CsRbK2CdAs2 (R3m) by TPSS => calculated E$_g$ (direct) 0.939 eV
BaGeAs$_2$O$_8$ (C2/m), +1% (001) biaxial strain, out-of-plane dimension fixed by DD-r2SCANH => calculated E$_g$ (direct) 7.082 eV
B4N2PAs (P3m1), at 3 GPa by HISS (remark: doubtful) => calculated E$_g$ (direct) 1.273 eV
ordered Ge$_{0.5}$Si$_{0.5}$C (R3m), 20 GPa by EV93 => calculated E$_g$ (direct) 2.106 eV
BiNbO$_4$ (C2/c) by LC-ωPBE => calculated E$_g$ (direct) 8.959 eV, Voigt–Reuss–Hill shear modulus 48.19 GPa, modulus of elasticity (Hill average) 131.1 GPa, Poisson's ratio (Hill) 0.360, longitudinal sound speed in the polycrystalline material 5.310 km/s, polycrystalline transverse sound velocity 2.481 km/s; vs experiment: BiNbO4 (P-1): band gap = 3.36 eV (powder, diffuse reflectance)
Ba$_2$ScSbO$_6$ (Fm$\bar{3}$m), +2.25% (001) biaxial strain, out-of-plane dimension fixed by HSE06 => calculated E$_g$ (direct) 4.949 eV; vs experiment: unstrained Ba2ScSbO6 (Fm-3m): band gap = 4.2 eV (powder, diffuse reflectance)
CsVN$_2$ (Fd$\bar{3}$m) by r²SCAN => calculated E$_g$ (direct) 0.788 eV
Ba2H3Br (P-3m1), +3% shear strain between [11-20] and [1-100] by evGW@r2SCAN => calculated E$_g$ (direct) 4.859 eV
AlB4N5 (R3m) by r2SCANh => calculated E$_g$ (direct) 5.489 eV
Cd5Se3Te2 (Imm2), -0.8% biaxial strain in the (010) plane by HLE17 => calculated E$_g$ (direct) 1.238 eV; vs experiment: CdSe0.6Te0.4 (hexagonal, P63mc): band gap = 1.55 eV (film, optical absorption)
Mg$_4$Cd$_3$O$_7$ (I4/mmm) by r²SCAN => calculated E$_g$ (direct) 1.551 eV
Cd5SeTe4 (R3m), on the lattice of Hg5SeTe4 by PBEsol => calculated E$_g$ (direct) 0.327 eV; vs experiment: unstrained Cd5SeTe4 (alloy, F-43m): band gap = 1.43 eV (photoluminescence)